Simulation summary

Task: estimate the DFT-HSE06 result for Be2Li2O3 (Pnnm).
Answer: computed band gap 7.82 eV

Task: estimate the DD-r²SCANH with spin-orbit coupling result for K2PbO3 (potassium plumbate) (Cmc21).
Answer: computed band gap 3.97 eV

Q: What does r²SCAN+D4 give for LiOH·H2O (C2/m)?
A: The computed band gap is 5.52 eV.

Q: What does an optimally tuned hybrid with spin-orbit coupling give for BaHPO4·H2O (P21)?
A: The computed band gap is 8.69 eV.

Task: estimate the DD-r²SCANH result for AlSi4C4N (R3m).
Answer: computed band gap 2.52 eV

Q: What does DFT-HSE06 give for HgLa2O2S2 (P42/nmc)?
A: The computed band gap is 2.66 eV.

Task: estimate the DFT-HSE06 result for NbXeBr5 (P-1).
Answer: computed band gap 2.53 eV

Task: estimate the DFT-HSE06 result for TiMg4Ge3O12 (P1).
Answer: computed band gap 5.06 eV

Task: estimate the DFT-HSE06 result for Ba2CaWO6 (barium calcium tungstate) (I4/m).
Answer: computed band gap 4.40 eV
As measured, it has an optical gap of 3.6 eV (at room temperature, from the onset of optical absorption).

Task: estimate the DFT-r2SCAN result for Ba2Ca3Si7 (P-62m).
Answer: computed band gap 0.00 eV

Task: estimate the GW (G₀W₀@r²SCAN) result for ICl3 (iodine trichloride) (P-1) (start: r²SCAN).
Answer: computed band gap 3.71 eV

Q: What does DFT-r2SCAN give for Tl3LiF6 (R-3m)?
A: The computed band gap is 3.31 eV.

Task: estimate the r²SCAN+rVV10 result for cheremnykhite (V2Zn3Pb3TeO14).
Answer: computed band gap 3.37 eV
As measured, V2Zn3Pb3TeO14 (P321) has a band gap of 3.68 eV (trigonal).

Task: estimate the r²SCAN+U result for Co2Li2O5 (P-1).
Answer: computed band gap 1.22 eV

Q: What does r²SCAN+rVV10 give for KLi2WO3F3 (P21/m)?
A: The computed band gap is 4.49 eV.

Task: estimate the r²SCAN+rVV10 result for MnCN2 (manganese carbodiimide) (Pnma).
Answer: computed band gap 2.34 eV
When MnCN2 (R-3m) is measured, the band gap is 3.4 eV (powder, 295 K, N K-edge X-ray emission and absorption).